Relaxed structures from a DFT study of Au on In's site in InSb (F-43m)

They can include metastable forms and reference structures, such as a clean host or a free molecule. Learned potentials proposed many of the starting structures, and made any amorphous part.

A periodic cell (AuIn26Sb27), relaxed in r2SCAN+rVV10 with forces of up to 0.15 eV/Å left:
54
Lattice="9.7811 0 -9.7811 0 9.7811 -9.7811 9.7811 9.7811 0" pbc="T T T"
In 12.998 13.031 -19.502
In 16.331 16.329 -19.534
Sb 11.298 11.292 -18.036
Sb 18.043 17.976 -18.035
Sb 14.669 14.672 -17.931
In 13.003 9.854 -16.336
In 9.828 13.027 -16.342
In 16.289 13.045 -16.29
In 19.539 16.33 -16.319
Sb 11.421 8.149 -14.691
Sb 8.162 11.411 -14.686
Sb 14.676 11.382 -14.669
Sb 11.414 14.663 -14.681
Sb 17.927 14.672 -14.67
Sb 14.67 17.95 -14.673
In 9.791 9.781 -13.051
In 13.056 13.044 -13.055
In 6.516 6.533 -13.045
In 13.04 6.539 -13.036
In 16.343 9.841 -13.003
In 19.506 13.029 -13.008
In 9.826 16.322 -13.016
Sb 11.412 4.867 -11.416
Sb 14.693 8.148 -11.415
Sb 8.152 8.152 -11.409
Sb 4.871 11.415 -11.389
Sb 11.413 11.413 -11.414
Sb 8.147 14.672 -11.419
Sb 14.671 14.674 -11.415
Sb 18.039 11.296 -11.31
Sb 11.307 17.98 -11.304
In 9.78 6.51 -9.781
In 6.511 9.782 -9.77
In 13.049 9.779 -9.789
In 16.336 13.028 -9.841
In 9.782 13.059 -9.778
In 13.019 16.335 -9.799
Au 9.779 19.556 -9.782
Sb 8.142 4.866 -8.152
Sb 11.405 8.149 -8.153
Sb 14.688 11.41 -8.168
Sb 4.871 8.152 -8.138
Sb 8.15 11.412 -8.147
Sb 11.42 14.671 -8.14
In 6.572 0.005 -6.572
In 3.266 3.261 -6.516
In 6.528 6.541 -6.521
In 13.046 6.531 -6.518
In 9.77 9.776 -6.506
Sb 4.892 4.89 -4.889
Sb 8.15 8.14 -4.861
Sb 11.396 11.411 -4.875
In 6.517 3.262 -3.258
In 3.214 0.01 -3.208

A periodic cell (AuIn26Sb27, atomic moments summing to 1.1 μB), relaxed in r2SCAN+rVV10:
54
Lattice="9.7811 0 -9.7811 0 9.7811 -9.7811 9.7811 9.7811 0" pbc="T T T"
In 13.013 12.999 -19.527
Sb 11.342 11.281 -17.998
Sb 17.989 18.027 -18.002
Sb 14.67 14.662 -17.939
In 9.761 6.572 -16.32
In 13.034 9.824 -16.309
In 9.818 13 -16.328
In 16.302 13.049 -16.301
In 13.041 16.289 -16.304
Sb 11.418 8.156 -14.674
Sb 8.15 11.417 -14.668
Sb 14.671 11.415 -14.672
Sb 11.404 14.663 -14.673
Sb 17.939 14.661 -14.67
Sb 14.673 17.91 -14.669
In 6.528 6.509 -13.032
In 13.033 6.522 -13.032
In 9.78 9.782 -13.043
In 16.301 9.812 -13.041
In 13.039 13.047 -13.042
In 19.542 12.999 -13.01
In 9.81 16.345 -13.023
Sb 11.408 4.858 -11.404
Sb 8.155 8.143 -11.407
Sb 14.673 8.15 -11.415
Sb 17.989 11.272 -11.356
Sb 4.896 11.416 -11.408
Sb 11.407 11.413 -11.409
Sb 8.158 14.701 -11.404
Sb 14.672 14.659 -11.404
Sb 11.34 18.029 -11.355
Au 9.782 0.017 -9.779
In 9.783 6.506 -9.78
In 3.241 6.574 -9.796
In 16.322 6.564 -9.756
In 6.524 9.783 -9.779
In 13.04 9.779 -9.784
In 16.332 12.998 -9.796
In 9.78 13.057 -9.781
Sb 8.159 4.859 -8.153
Sb 11.41 8.142 -8.151
Sb 8.155 11.414 -8.15
Sb 11.402 14.7 -8.159
Sb 4.891 8.157 -8.143
Sb 14.662 11.41 -8.149
In 6.53 0.008 -6.524
In 3.254 3.291 -6.526
In 6.531 6.522 -6.527
In 9.78 9.778 -6.518
Sb 4.891 4.896 -4.889
Sb 8.146 8.15 -4.886
Sb 11.413 11.413 -4.898
In 3.258 0.01 -3.251
In 6.531 3.288 -3.249

A periodic cell (AuIn26Sb27, charge +2), relaxed in r2SCAN+rVV10:
54
Lattice="9.7811 0 -9.7811 0 9.7811 -9.7811 9.7811 9.7811 0" pbc="T T T"
Sb 11.364 11.234 -17.976
Sb 17.983 18.05 -17.999
Sb 14.678 14.657 -17.936
In 9.783 6.593 -16.312
In 13.066 9.809 -16.277
In 9.801 13 -16.32
Sb 11.42 8.157 -14.655
Sb 8.149 11.41 -14.655
Sb 14.674 11.434 -14.668
Sb 11.407 14.657 -14.667
Sb 17.939 14.657 -14.674
Sb 14.672 17.885 -14.671
In 16.271 9.786 -13.074
In 6.532 6.508 -13.026
In 13.03 6.511 -13.031
In 9.777 9.787 -13.028
In 13.028 13.049 -13.027
Sb 11.397 4.845 -11.393
Sb 8.153 8.137 -11.41
Sb 14.651 8.147 -11.417
Sb 17.965 11.218 -11.38
Sb 4.91 11.41 -11.409
Sb 11.402 11.409 -11.404
Sb 8.163 14.704 -11.4
Sb 14.666 14.656 -11.402
Sb 11.346 18.052 -11.36
Au 9.783 0.035 -9.779
In 9.781 6.519 -9.781
In 3.245 6.595 -9.768
In 16.317 6.585 -9.78
In 6.537 9.787 -9.783
In 13.024 9.782 -9.782
In 3.244 13.001 -9.763
In 16.324 12.995 -9.777
In 9.778 13.061 -9.783
Sb 8.168 4.846 -8.165
Sb 11.409 8.133 -8.151
Sb 8.16 11.408 -8.156
Sb 14.646 11.403 -8.151
Sb 11.395 14.702 -8.165
Sb 4.91 8.158 -8.14
In 6.507 0.036 -6.503
In 3.252 3.309 -6.526
In 6.534 6.512 -6.529
In 13.035 6.507 -6.531
In 9.782 9.781 -6.532
In 6.536 13.05 -6.534
Sb 4.891 4.892 -4.891
Sb 8.146 8.146 -4.904
Sb 11.412 11.406 -4.911
In 3.281 0.039 -3.272
In 6.533 3.307 -3.249
In 9.793 6.581 -3.247
In 9.778 12.997 -3.235

A periodic cell (AuIn26Sb27, charge -2), relaxed in r2SCAN+rVV10 with forces of up to 0.20 eV/Å left:
54
Lattice="9.7811 0 -9.7811 0 9.7811 -9.7811 9.7811 9.7811 0" pbc="T T T"
In 12.969 12.963 -19.529
In 16.317 16.321 -19.487
Sb 11.245 11.276 -18.097
Sb 14.633 14.631 -17.966
Sb 17.987 18.022 -18.012
In 12.962 9.856 -16.381
In 9.815 12.965 -16.373
In 16.27 13.039 -16.292
In 13.025 16.255 -16.311
In 19.48 16.331 -16.341
In 16.309 19.494 -16.321
Sb 11.397 8.152 -14.717
Sb 8.129 11.409 -14.695
Sb 14.651 11.364 -14.693
Sb 11.37 14.633 -14.704
Sb 17.936 14.651 -14.67
Sb 14.659 17.89 -14.682
In 9.778 9.779 -13.064
In 13.051 13.039 -13.077
In 13.033 6.556 -13.041
In 16.342 9.856 -12.999
In 19.505 12.991 -13.002
In 6.533 13.054 -13.031
In 9.851 16.324 -13.02
In 16.303 16.276 -13.042
In 13.021 19.493 -13.028
Sb 11.416 4.872 -11.433
Sb 8.153 8.143 -11.41
Sb 14.702 8.155 -11.409
Sb 4.87 11.411 -11.433
Sb 11.412 11.413 -11.419
Sb 14.674 14.65 -11.41
Sb 8.15 14.712 -11.407
Sb 18.038 11.311 -11.301
Sb 11.331 18.02 -11.35
In 13.008 16.33 -9.862
In 9.783 6.483 -9.779
In 6.5 9.78 -9.784
In 13.059 9.782 -9.781
In 16.339 12.994 -9.836
In 9.781 13.059 -9.783
Au 9.744 19.478 -9.815
Sb 11.406 8.148 -8.154
Sb 4.848 8.153 -8.163
Sb 8.146 11.413 -8.151
Sb 11.406 14.713 -8.157
Sb 8.129 4.873 -8.145
Sb 14.687 11.419 -8.14
In 6.522 6.557 -6.526
In 9.782 9.783 -6.5
In 13.029 13.056 -6.531
Sb 4.889 4.909 -4.891
Sb 8.153 8.157 -4.857
Sb 11.423 11.418 -4.871

A periodic cell (AuIn26Sb27, charge -1, atomic moments summing to 0.6 μB), relaxed in r2SCAN+rVV10 with forces of up to 0.17 eV/Å left:
54
Lattice="9.7811 0 -9.7811 0 9.7811 -9.7811 9.7811 9.7811 0" pbc="T T T"
In 12.999 13.017 -19.499
In 16.336 16.331 -19.516
Sb 11.295 11.304 -18.042
Sb 18.035 17.999 -18.026
Sb 14.666 14.672 -17.937
In 12.997 9.855 -16.343
In 9.835 13.013 -16.341
In 16.286 13.044 -16.288
In 13.048 16.304 -16.296
In 19.523 16.328 -16.327
In 16.349 19.542 -16.346
Sb 11.416 8.152 -14.698
Sb 8.155 11.416 -14.688
Sb 14.675 11.38 -14.67
Sb 11.408 14.666 -14.681
Sb 17.931 14.673 -14.669
Sb 14.668 17.951 -14.673
In 9.786 9.778 -13.056
In 13.057 13.043 -13.058
In 13.039 6.539 -13.035
In 16.351 9.846 -12.995
In 6.523 13.042 -13.034
In 19.502 13.019 -13.005
In 9.838 16.327 -13.01
In 16.294 16.309 -13.048
In 12.997 19.548 -12.995
Sb 11.415 4.869 -11.418
Sb 8.152 8.152 -11.409
Sb 14.7 8.15 -11.413
Sb 4.87 11.418 -11.4
Sb 11.414 11.413 -11.415
Sb 8.151 14.687 -11.415
Sb 14.673 14.673 -11.411
Sb 18.043 11.31 -11.303
Sb 11.317 18 -11.312
In 9.781 6.502 -9.781
In 6.506 9.779 -9.774
In 13.056 9.778 -9.786
In 16.339 13.018 -9.841
In 9.782 13.054 -9.78
In 13.014 16.33 -9.816
Au 9.78 19.553 -9.783
Sb 11.407 8.151 -8.153
Sb 14.692 11.414 -8.16
Sb 8.143 4.87 -8.147
Sb 4.864 8.153 -8.143
Sb 8.148 11.412 -8.146
Sb 11.417 14.68 -8.143
In 6.528 6.54 -6.522
In 9.773 9.775 -6.503
In 13.043 13.036 -6.519
Sb 4.891 4.894 -4.89
Sb 8.151 8.145 -4.857
Sb 11.4 11.416 -4.872

A periodic cell (AuIn26Sb27, charge +1, atomic moments summing to 0.5 μB), relaxed in r2SCAN+rVV10 with forces of up to 0.15 eV/Å left:
54
Lattice="9.7811 0 -9.7811 0 9.7811 -9.7811 9.7811 9.7811 0" pbc="T T T"
Au 9.789 9.795 -19.554
In 13.015 13.019 -19.513
In 16.335 16.353 -19.535
Sb 11.327 11.273 -18.006
Sb 18.021 18.022 -18.011
Sb 14.676 14.671 -17.931
In 9.771 6.573 -16.311
In 13.033 9.841 -16.307
In 9.818 13.019 -16.325
In 16.303 13.049 -16.299
Sb 11.426 8.155 -14.671
Sb 8.159 11.418 -14.666
Sb 14.681 11.407 -14.663
Sb 11.414 14.664 -14.671
Sb 17.934 14.668 -14.668
Sb 14.672 17.928 -14.67
In 6.522 6.527 -13.036
In 13.047 6.534 -13.027
In 9.785 9.784 -13.04
In 16.325 9.831 -13.023
In 13.045 13.048 -13.039
In 19.542 13.023 -13.011
In 9.822 16.344 -13.012
Sb 11.414 4.862 -11.401
Sb 8.154 8.146 -11.407
Sb 14.688 8.153 -11.41
Sb 4.891 11.418 -11.394
Sb 11.41 11.411 -11.408
Sb 8.16 14.693 -11.404
Sb 14.672 14.668 -11.406
Sb 18.021 11.273 -11.327
Sb 11.331 18.022 -11.323
In 9.782 6.513 -9.781
In 3.244 6.575 -9.778
In 6.522 9.784 -9.774
In 13.041 9.779 -9.786
In 16.332 13.021 -9.8
In 9.782 13.057 -9.779
Sb 11.408 8.143 -8.152
Sb 14.669 11.409 -8.158
Sb 8.157 4.864 -8.149
Sb 4.892 8.157 -8.132
Sb 8.154 11.41 -8.148
Sb 11.408 14.687 -8.149
In 6.546 0.029 -6.534
In 3.262 3.285 -6.519
In 6.536 6.537 -6.512
In 13.043 6.526 -6.52
In 9.778 9.779 -6.517
Sb 4.894 4.894 -4.887
Sb 8.158 8.149 -4.868
Sb 11.406 11.411 -4.891
In 3.248 0.03 -3.234
In 6.528 3.29 -3.247

A periodic cell (AuIn63Sb64), relaxed in r2SCAN+rVV10:
128
Lattice="-13.0415 0 13.0415 0 13.0415 13.0415 -13.0415 13.0415 0" pbc="T T T"
In -16.229 13.04 3.189
In -9.78 6.52 3.261
Sb -4.886 4.881 4.887
Sb -8.148 8.146 4.894
Sb -11.397 11.413 4.865
Sb -14.647 14.673 4.864
In -6.519 0.01 6.521
In -13.043 6.527 6.523
In -6.519 6.518 6.522
In -16.297 9.796 6.513
In -9.782 9.794 6.512
In -13.028 13.035 6.499
In -16.289 16.294 6.508
Sb -11.403 8.15 8.149
Sb -14.662 11.417 8.149
Sb -8.142 11.409 8.148
Sb -11.407 14.67 8.14
Sb -14.67 17.926 8.145
Sb -8.155 4.881 8.156
Sb -4.89 8.144 8.152
Sb -17.932 14.675 8.158
In -16.309 6.534 9.774
In -9.79 6.516 9.79
In -19.57 9.796 9.788
In -13.04 9.778 9.78
In -6.508 9.793 9.786
In -16.299 13.04 9.785
In -9.774 13.045 9.774
In -19.579 16.296 9.799
In -13.033 16.304 9.778
In -16.299 19.56 9.782
In -9.851 0.001 9.853
Sb -11.414 4.861 11.413
Sb -14.668 8.146 11.415
Sb -8.148 8.149 11.405
Sb -17.935 11.418 11.422
Sb -11.407 11.412 11.408
Sb -4.86 11.412 11.401
Sb -21.222 14.673 11.442
Sb -14.67 14.677 11.413
Sb -8.139 14.67 11.408
Sb -17.937 17.928 11.415
Sb -11.411 17.938 11.415
Sb -14.675 21.194 11.402
Au -13.04 0.01 13.042
In -19.561 6.528 13.039
In -13.043 6.5 13.041
In -6.521 6.528 13.045
In -16.303 9.779 13.043
In -9.781 9.777 13.041
In -13.041 13.041 13.042
In -6.499 13.033 13.027
In -9.775 16.303 13.036
In -13.039 19.587 13.043
In -19.583 13.036 13.058
In -22.866 16.29 13.105
In -16.304 16.304 13.05
In -16.268 22.849 13.062
Sb -24.548 14.573 14.585
Sb -4.86 14.67 14.644
Sb -14.554 24.486 14.561
Sb -14.672 4.861 14.668
Sb -11.416 8.144 14.668
Sb -17.935 8.151 14.68
Sb -21.219 11.416 14.688
Sb -14.675 11.412 14.676
Sb -8.149 11.416 14.663
Sb -17.94 14.671 14.678
Sb -11.412 14.676 14.671
Sb -21.194 17.937 14.679
Sb -14.666 17.938 14.671
Sb -8.143 17.928 14.672
Sb -17.927 21.198 14.67
Sb -11.402 21.197 14.681
In -16.294 6.515 16.293
In -9.775 6.535 16.31
In -19.571 9.795 16.302
In -13.043 9.777 16.304
In -6.512 9.795 16.296
In -16.307 13.044 16.311
In -9.784 13.039 16.3
In -22.857 13.112 16.271
In -26.025 16.289 16.264
In -19.567 16.309 16.312
In -13.047 16.302 16.308
In -6.503 16.293 16.286
In -16.3 19.572 16.303
In -13.062 22.848 16.279
Sb -14.678 8.147 17.934
Sb -17.933 11.407 17.942
Sb -11.42 11.415 17.935
Sb -21.191 14.668 17.934
Sb -14.672 14.669 17.945
Sb -8.152 14.673 17.929
Sb -24.448 17.936 17.929
Sb -17.929 17.938 17.933
Sb -11.411 17.928 17.939
Sb -21.184 21.211 17.938
Sb -14.668 21.197 17.932
Sb -17.904 24.47 17.904
In -13.038 6.525 19.56
In -16.295 9.79 19.575
In -9.783 9.796 19.57
In -13.054 13.032 19.587
In -19.56 13.054 19.563
In -22.815 16.31 19.556
In -16.309 16.306 19.57
In -9.794 16.293 19.577
In -19.561 19.571 19.563
Sb -14.679 11.408 21.222
Sb -17.927 14.661 21.194
Sb -11.436 14.672 21.221
Sb -21.19 17.936 21.194
Sb -14.676 17.938 21.193
Sb -24.449 21.192 21.192
Sb -17.938 21.212 21.187
Sb -21.219 24.472 21.221
In -19.553 16.305 22.813
In -22.818 19.57 22.825
In -26.053 22.843 22.846
In -16.263 13.103 22.857
In -13.104 16.289 22.858
Sb -17.93 17.936 24.447
Sb -14.575 14.57 24.54
Sb -21.196 21.201 24.458
Sb -24.568 24.486 24.563
In -16.261 16.285 26.018
In -22.852 22.854 26.066

A periodic cell (AuIn63Sb64, charge -1, atomic moments summing to 0.6 μB), relaxed in r2SCAN+rVV10:
128
Lattice="-13.0415 0 13.0415 0 13.0415 13.0415 -13.0415 13.0415 0" pbc="T T T"
Au 0 0.001 -0.001
Sb -4.888 4.888 4.888
Sb -8.152 8.152 4.891
Sb -11.406 11.416 4.858
Sb -14.659 14.674 4.862
In -6.521 0.006 6.522
In -13.048 6.524 6.525
In -6.521 6.522 6.522
In -16.301 9.786 6.514
In -9.789 9.8 6.506
In -13.035 13.036 6.492
In -16.29 16.294 6.508
Sb -11.402 8.153 8.146
Sb -14.665 11.416 8.146
Sb -8.143 11.409 8.147
Sb -11.411 14.668 8.139
Sb -14.673 17.934 8.147
Sb -8.155 4.888 8.155
Sb -4.889 8.151 8.153
Sb -17.934 14.68 8.156
In -9.793 6.514 9.792
In -19.571 9.786 9.784
In -13.043 9.775 9.778
In -6.505 9.798 9.791
In -16.303 13.038 9.781
In -9.774 13.045 9.774
In -19.58 16.295 9.799
In -13.035 16.304 9.775
In -16.293 19.571 9.79
Sb -11.412 4.862 11.411
Sb -14.668 8.143 11.416
Sb -8.146 8.152 11.404
Sb -17.939 11.416 11.419
Sb -11.408 11.41 11.408
Sb -4.856 11.415 11.407
Sb -21.225 14.675 11.428
Sb -14.672 14.676 11.411
Sb -8.138 14.668 11.412
Sb -17.936 17.935 11.412
Sb -11.413 17.94 11.415
Sb -14.671 21.21 11.41
In -19.559 6.523 13.037
In -13.043 6.491 13.041
In -6.524 6.524 13.048
In -16.306 9.776 13.041
In -9.779 9.775 13.043
In -19.593 13.037 13.049
In -13.042 13.04 13.042
In -6.491 13.036 13.034
In -16.308 16.304 13.049
In -9.774 16.304 13.036
In -13.041 19.589 13.043
In -22.868 16.276 13.102
In -16.268 22.853 13.078
Sb -24.552 14.579 14.578
Sb -14.566 24.505 14.572
Sb -14.673 4.862 14.671
Sb -11.416 8.142 14.668
Sb -17.938 8.153 14.681
Sb -21.226 11.417 14.679
Sb -14.676 11.41 14.677
Sb -8.145 11.416 14.665
Sb -17.946 14.669 14.673
Sb -11.411 14.676 14.673
Sb -4.857 14.672 14.656
Sb -21.199 17.933 14.671
Sb -14.669 17.94 14.671
Sb -8.144 17.931 14.675
Sb -17.929 21.196 14.668
Sb -11.408 21.209 14.677
In -16.242 26.058 16.244
In -16.292 6.514 16.291
In -19.577 9.8 16.296
In -13.041 9.774 16.305
In -6.513 9.786 16.299
In -16.31 13.045 16.31
In -9.781 13.037 16.303
In -22.866 13.109 16.261
In -26.027 16.276 16.261
In -19.573 16.305 16.31
In -13.048 16.303 16.309
In -6.503 16.29 16.287
In -22.819 19.565 16.308
In -16.305 19.568 16.307
In -9.787 19.567 16.297
In -13.077 22.851 16.273
Sb -14.68 8.151 17.938
Sb -17.936 11.409 17.941
Sb -11.419 11.415 17.939
Sb -21.197 14.662 17.929
Sb -14.672 14.668 17.946
Sb -8.152 14.678 17.931
Sb -24.456 17.932 17.927
Sb -17.932 17.931 17.934
Sb -11.41 17.933 17.939
Sb -21.189 21.203 17.935
Sb -14.667 21.197 17.931
Sb -17.916 24.465 17.916
In -13.035 6.522 19.558
In -16.292 9.797 19.579
In -9.781 9.786 19.569
In -13.049 13.036 19.593
In -19.562 13.055 19.563
In -22.817 16.305 19.552
In -16.309 16.303 19.574
In -9.796 16.292 19.579
In -19.563 19.565 19.563
Sb -14.675 11.413 21.227
Sb -17.926 14.658 21.198
Sb -11.427 14.674 21.224
Sb -21.19 17.929 21.193
Sb -14.671 17.934 21.196
Sb -24.452 21.191 21.192
Sb -17.936 21.204 21.19
Sb -21.209 24.466 21.209
In -19.55 16.302 22.816
In -22.816 19.567 22.821
In -16.308 19.566 22.817
In -16.256 13.104 22.866
In -13.103 16.277 22.863
In -26.041 22.848 22.851
In -22.882 26.06 22.881
Sb -14.573 14.578 24.547
Sb -17.928 17.933 24.454
Sb -21.195 21.197 24.461
Sb -24.557 24.505 24.554
In -16.259 16.275 26.022
In -22.855 22.854 26.05

A periodic cell (AuIn63Sb64, charge +1, atomic moments summing to 0.5 μB), relaxed in r2SCAN+rVV10:
128
Lattice="-13.0415 0 13.0415 0 13.0415 13.0415 -13.0415 13.0415 0" pbc="T T T"
In -3.23 0.015 3.234
In -13.053 9.834 3.242
In -6.519 3.268 3.251
In -9.786 6.537 3.259
In -6.516 9.787 3.269
Sb -4.887 4.885 4.889
Sb -8.148 8.15 4.894
Sb -11.39 11.414 4.887
Sb -14.656 14.673 4.889
In -6.519 0.02 6.523
In -9.79 3.269 6.523
In -3.254 3.27 6.524
In -13.043 6.53 6.526
In -6.52 6.524 6.524
In -16.295 9.794 6.527
In -9.776 9.786 6.528
In -13.028 13.038 6.518
Sb -8.153 4.885 8.157
Sb -11.407 8.148 8.159
Sb -4.888 8.149 8.154
Sb -14.662 11.416 8.159
Sb -8.145 11.413 8.154
Sb -17.926 14.675 8.162
Sb -11.407 14.674 8.152
Sb -14.665 17.937 8.158
In -9.809 0.015 9.812
In -6.522 3.269 9.794
In -16.302 6.526 9.783
In -9.789 6.512 9.792
In -3.253 6.537 9.789
In -19.559 9.794 9.792
In -13.039 9.781 9.788
In -6.518 9.786 9.783
In -16.295 13.044 9.791
In -9.778 13.046 9.782
In -13.035 16.307 9.785
Sb -11.419 4.854 11.419
Sb -14.668 8.146 11.416
Sb -8.153 8.147 11.413
Sb -17.926 11.415 11.424
Sb -11.409 11.413 11.413
Sb -4.877 11.417 11.398
Sb -21.197 14.67 11.431
Sb -14.667 14.677 11.417
Sb -8.148 14.675 11.409
Sb -17.926 17.937 11.419
Sb -11.412 17.94 11.417
Sb -14.666 21.215 11.415
Au -13.038 0.029 13.045
In -19.559 6.531 13.044
In -13.043 6.505 13.041
In -6.519 6.53 13.045
In -22.845 9.836 13.036
In -16.296 9.781 13.047
In -9.785 9.78 13.042
In -13.039 13.045 13.045
In -6.516 13.037 13.029
In -16.298 16.306 13.05
In -9.78 16.307 13.04
In -13.038 19.586 13.046
In -3.227 9.838 13.057
In -19.565 13.038 13.059
In -22.856 16.269 13.083
Sb -24.515 14.537 14.614
Sb -14.577 24.543 14.597
Sb -14.666 4.854 14.666
Sb -17.926 8.149 14.678
Sb -11.416 8.142 14.668
Sb -21.197 11.416 14.695
Sb -14.67 11.413 14.676
Sb -8.155 11.414 14.666
Sb -17.93 14.673 14.679
Sb -11.412 14.678 14.672
Sb -4.882 14.671 14.656
Sb -21.198 17.926 14.682
Sb -14.666 17.94 14.672
Sb -8.153 17.939 14.67
Sb -17.918 21.209 14.672
Sb -11.409 21.216 14.676
In -16.292 6.513 16.297
In -9.779 6.531 16.307
In -13.041 9.78 16.3
In -6.519 9.795 16.297
In -16.3 13.045 16.308
In -9.785 13.045 16.299
In -22.82 13.092 16.308
In -26.044 16.269 16.271
In -19.555 16.31 16.31
In -13.044 16.307 16.305
In -16.293 19.577 16.302
Sb -14.67 8.147 17.932
Sb -17.928 11.413 17.939
Sb -11.417 11.414 17.929
Sb -21.176 14.681 17.949
Sb -14.671 14.673 17.939
Sb -8.154 14.676 17.929
Sb -24.446 17.924 17.928
Sb -17.924 17.943 17.934
Sb -11.415 17.939 17.932
Sb -21.185 21.2 17.938
Sb -14.667 21.209 17.929
Sb -17.92 24.456 17.925
In -13.038 6.528 19.563
In -16.298 9.787 19.567
In -9.783 9.795 19.563
In -19.558 13.047 19.567
In -13.052 13.036 19.57
In -22.815 16.31 19.57
In -16.301 16.309 19.566
In -19.558 19.57 19.567
Sb -14.682 11.413 21.208
Sb -17.939 14.676 21.184
Sb -11.426 14.672 21.201
Sb -21.189 17.942 21.2
Sb -14.673 17.928 21.2
Sb -24.449 21.204 21.204
Sb -17.933 21.2 21.195
Sb -21.2 24.456 21.207
In -16.293 13.094 22.828
In -19.558 16.308 22.823
In -22.82 19.576 22.833
In -13.085 16.269 22.855
In -26.058 22.874 22.852
Sb -14.6 14.542 24.522
Sb -17.925 17.927 24.452
Sb -21.198 21.21 24.461
Sb -24.53 24.541 24.545
In -16.269 16.268 26.041

A periodic cell (AuIn63Sb64, charge -2), relaxed in r2SCAN+rVV10:
128
Lattice="-13.0415 0 13.0415 0 13.0415 13.0415 -13.0415 13.0415 0" pbc="T T T"
Sb -11.425 11.415 4.848
Sb -4.894 4.895 4.889
Sb -8.158 8.161 4.883
Sb -14.684 14.668 4.857
In -6.524 6.534 6.519
In 0.002 6.508 6.508
In -9.805 9.803 6.499
In -13.052 13.04 6.488
In -16.296 16.292 6.508
Sb -8.153 4.895 8.148
Sb -11.415 8.152 8.142
Sb -14.677 11.409 8.139
Sb -8.157 11.411 8.145
Sb -17.939 14.671 8.144
Sb -11.423 14.665 8.14
Sb -14.681 17.934 8.149
Sb -4.888 8.162 8.153
In -9.796 6.516 9.787
In -13.053 9.775 9.775
In -6.51 9.804 9.795
In -16.311 13.034 9.773
In -9.784 13.047 9.777
In -19.575 16.293 9.787
In -13.043 16.304 9.776
In -16.288 19.584 9.796
Sb -11.412 4.862 11.404
Sb -14.673 8.137 11.41
Sb -8.152 8.152 11.406
Sb -17.944 11.409 11.407
Sb -11.416 11.407 11.407
Sb -4.859 11.414 11.415
Sb -21.224 14.669 11.399
Sb -14.678 14.669 11.406
Sb -8.148 14.666 11.416
Sb -17.933 17.934 11.403
Sb -11.418 17.937 11.412
Sb -14.671 21.23 11.415
In -13.046 6.486 13.038
In -6.536 6.506 13.044
In -16.309 9.775 13.032
In -9.783 9.777 13.044
In -19.595 13.04 13.032
In -13.046 13.04 13.039
In -6.494 13.041 13.045
In -16.308 16.304 13.042
In -9.782 16.305 13.037
In -13.044 19.592 13.04
Au -13.065 26.027 13.023
In -22.882 16.241 13.088
In -16.28 22.848 13.108
Sb -24.573 14.557 14.549
Sb -14.605 24.529 14.586
Sb -14.679 4.862 14.67
Sb -11.419 8.139 14.665
Sb -17.941 8.152 14.669
Sb -21.234 11.416 14.66
Sb -14.677 11.407 14.668
Sb -8.148 11.412 14.669
Sb -17.942 14.665 14.661
Sb -11.414 14.671 14.671
Sb -4.865 14.671 14.675
Sb -21.212 17.911 14.651
Sb -14.671 17.937 14.666
Sb -8.156 17.936 14.673
Sb -17.947 21.176 14.667
Sb -11.419 21.232 14.664
In -22.885 13.105 16.24
In -26.036 16.241 16.242
In -16.296 6.516 16.288
In -19.583 9.803 16.28
In -13.04 9.777 16.302
In -16.306 13.046 16.301
In -9.781 13.037 16.304
In -19.581 16.296 16.295
In -13.048 16.305 16.303
In -6.514 16.295 16.289
In -22.831 19.537 16.295
In -16.314 19.558 16.305
In -9.801 19.584 16.283
In -19.569 22.807 16.304
In -13.117 22.857 16.261
In -16.279 26.015 16.269
Sb -14.678 8.152 17.932
Sb -17.937 11.411 17.927
Sb -11.415 11.412 17.937
Sb -21.21 14.658 17.915
Sb -14.667 14.665 17.936
Sb -8.152 14.675 17.932
Sb -24.474 17.911 17.913
Sb -17.939 17.915 17.927
Sb -11.41 17.936 17.927
Sb -21.203 21.174 17.924
Sb -14.675 21.183 17.93
Sb -17.942 24.445 17.93
In -22.831 16.297 19.544
In -16.288 9.805 19.575
In -13.039 13.042 19.591
In -6.528 13.03 19.559
In -19.572 13.052 19.553
In -16.309 16.295 19.567
In -9.795 16.295 19.571
In -19.568 19.548 19.558
In -13.055 19.554 19.563
In -22.824 22.807 19.56
In -16.313 22.808 19.555
Sb -14.668 11.415 21.227
Sb -17.935 14.658 21.191
Sb -11.408 14.672 21.22
Sb -21.199 17.916 21.186
Sb -14.668 17.917 21.194
Sb -24.462 21.18 21.183
Sb -17.934 21.175 21.191
Sb -21.196 24.445 21.186
In -19.558 16.297 22.817
In -16.305 19.541 22.82
In -22.822 19.559 22.811
In -19.569 22.808 22.813
In -16.26 13.105 22.867
In -13.101 16.254 22.865
In -26.019 22.853 22.852
In -22.858 26.016 22.85
Sb -21.195 21.183 24.45
Sb -14.577 14.574 24.546
Sb -17.931 17.918 24.458
Sb -24.539 24.533 24.528
In -16.261 16.254 26.025
In -22.861 22.857 26.01
In -19.562 19.555 26.071
